ordered Sc0.5In0.5N [P3m1] by GW (G0W0 from PBE) → theoretical band gap 2.3 eV
PtTiSi2 [Pmn21], +0.75% biaxial strain in the (001) plane by PBE → a-axis lattice constant 4.073 angstrom, unit-cell parameter b 5.700 angstrom, unit cell dimension c 5.078 angstrom, density 8.428 g cm⁻³, average nearest-neighbour interatomic distance 2.556 angstrom, shortest center-to-vertex distance in the Ti coordination polyhedron 2.616 angstrom
VAlO4 [I41/a] by PBEsol → formation energy from the elements -2.5 eV/atom
Ni9Pt2Fe [P4/mmm] by LDA → electronic DOS in a window of about ±0.4 eV centered on the Fermi energy 1.401 states/eV per atom, spin polarization near the Fermi level -45.41 %, maximum local spin moment 2.798 μB
NbN [Fm-3m] by MACE-MPA-0 (machine-learned potential) → mean atomic volume 11 Å³ per atom [measured: volume = 10.50 Å³/atom (diffraction)]
Zn6MgO7 [Cm] by SevenNet-0 (machine-learned potential) → lowest optical phonon frequency at Γ (imaginary shown as negative) 90.04 cm⁻¹
Al6Ga [C2/m] by PBE (remark: doubtful: it includes the strain energy of another functional's geometry) → formation energy from the elements 0.0 eV/atom
GaSe, sheet, +0.75% biaxial strain in its plane by PBEsol+D3 → lowest optical phonon frequency at Γ (imaginary shown as negative) 54.67 cm⁻¹
BiSbSeTe2 [C2/m], C2/m order with 67% unlike pairs by LAK → theoretical band gap 0.2 eV
Al4CuPt [Cmmm], at 9 GPa by r2SCAN → mean atomic volume 16 Å³ per atom
cubic TiBaO3, started as Pmmm by PBE → formation energy from the elements -3.1 eV/atom [measured: TiBaO3 (P4mm): formation enthalpy = -1653 kJ/mol (298 K)]
cubic ZrN, +0.75% uniaxial strain along [001] by MACE-MPA-0 (machine-learned potential) (remark: without LO-TO splitting) → highest-frequency Γ mode without LO–TO splitting 414 cm⁻¹
Li2AgF3 [I4/mmm] by PBE → mean atomic volume 12 Å³ per atom
TaO2 [I41/amd] by LDA → formation energy from the elements -3.0 eV/atom
WMo [Cmmm], -1.2% biaxial strain in the (001) plane by PBE → distance from Mo to its farthest first-shell neighbor 2.753 angstrom, out-of-plane strain normal to (001) 1.080 %
Sc4Te3 [R-3m] by PBEsol → formation energy from the elements -0.9 eV/atom